Calculated properties

ordered Cs₀.₅K₀.₅HF₂ [I422]; LDA; direction-averaged optical dielectric constant 2.139; zero-frequency electronic refractive index (directional average) 1.463; ne − no -0.009
ScInO₃ [R32]; GGA-PBEsol; direction-averaged optical dielectric constant 4.768; zero-frequency electronic refractive index (directional average) 2.184; ne − no -0.083
ZrSiC₂ [P6₃mc]; GGA-PBEsol (remark: doubtful); direction-averaged optical dielectric constant 18.09
ZnCd₂F₂Br₄ [I4/mmm]; GGA-PBEsol; direction-averaged optical dielectric constant 3.287; zero-frequency electronic refractive index (directional average) 1.813
Na6AgAuO2 [Fm-3m]; GGA-PBEsol (remark: doubtful); direction-averaged optical dielectric constant 8.104
antifluorite dilithium oxide; GGA-PBE; direction-averaged optical dielectric constant 2.924; zero-frequency electronic refractive index (directional average) 1.710; ne − no 0.000 [experimental value: electronic permittivity = 2.68 (infrared reflectivity), refractive index = 1.644 (cubic, at 589 nm, 298 K)]
Y3BiO4S2 [Amm2]; GGA-PBEsol; direction-averaged optical dielectric constant 6.737; zero-frequency electronic refractive index (directional average) 2.595
KO3Br [R3m]; GGA-PBEsol; direction-averaged optical dielectric constant 2.988; zero-frequency electronic refractive index (directional average) 1.729; ne − no -0.140 [experimental value: refractive index = 1.599 (trigonal, at 589 nm, along c)]
Sc₅GaN₆ [P6̄2m]; GGA-PBEsol (remark: doubtful); direction-averaged optical dielectric constant 7.651; zero-frequency electronic refractive index (directional average) 2.766
ScInN2 [P3m1]; GGA-PBEsol (remark: doubtful); direction-averaged optical dielectric constant 7.676
ordered Ga₁.₅Al₀.₅BP₃ [Cm]; GGA-PBE; direction-averaged optical dielectric constant 10.36
YScF₆ [Fm3̄m]; GGA-PBEsol; direction-averaged optical dielectric constant 2.104; zero-frequency electronic refractive index (directional average) 1.451; ne − no 0.000
ordered InAl₀.₅Ga₀.₅O₃ [R3]; GGA-PBEsol; direction-averaged optical dielectric constant 4.441; zero-frequency electronic refractive index (directional average) 2.107; ne − no -0.069
bismuthinite (bismuth sulphide) [Pnma]; GGA-PBEsol; direction-averaged optical dielectric constant 15.26; zero-frequency electronic refractive index (directional average) 3.906 [experimental value: electronic permittivity = 10.9 (orthorhombic)]
CsRbSBr₃I₃ [R3m]; GGA-PBEsol (remark: doubtful); direction-averaged optical dielectric constant 6.411; zero-frequency electronic refractive index (directional average) 2.532
ordered Al₀.₅Ga₀.₅N [P4/mmm]; LDA (remark: doubtful); direction-averaged optical dielectric constant 6.558; zero-frequency electronic refractive index (directional average) 2.561 [experimental value: Al0.5Ga0.5N (alloy, P63mc): electronic permittivity = 4.4 (film, in the basal plane, infrared ellipsometry)]
ordered BeZn₀.₅Cd₀.₅Se₁.₅Te₀.₅ [Pmm2]; GGA-PBE (remark: doubtful); direction-averaged optical dielectric constant 7.311; zero-frequency electronic refractive index (directional average) 2.704
sodium yttrium sulfide [R3̄m]; GGA-PBEsol; direction-averaged optical dielectric constant 5.378; zero-frequency electronic refractive index (directional average) 2.319; ne − no -0.309
Ga₂AlPAs₂ [P3m1]; GGA-PBEsol (remark: doubtful); direction-averaged optical dielectric constant 11.49
ordered AlSb₀.₅As₀.₅ [Pmn2₁]; GGA-PBEsol (remark: doubtful); direction-averaged optical dielectric constant 11.09
MgTe [F-43m]; GGA-PBE; direction-averaged optical dielectric constant 5.495
ordered HfSn₀.₅Si₀.₅O₄ [I4̄m2]; GGA-PBEsol; direction-averaged optical dielectric constant 4.343; zero-frequency electronic refractive index (directional average) 2.084; ne − no 0.131
Li₄Si₂PN₃ [Amm2]; GGA-PBEsol; direction-averaged optical dielectric constant 5.102
LiNbO3 [C2/c]; GGA-PBEsol; direction-averaged optical dielectric constant 4.296; zero-frequency electronic refractive index (directional average) 2.073 [experimental value: LiNbO3 (R3c): electronic permittivity = 4.5 (single crystal, at 1060 nm, square of refractive index at 1.06 um), refractive index = 2.3 (at 515 nm)]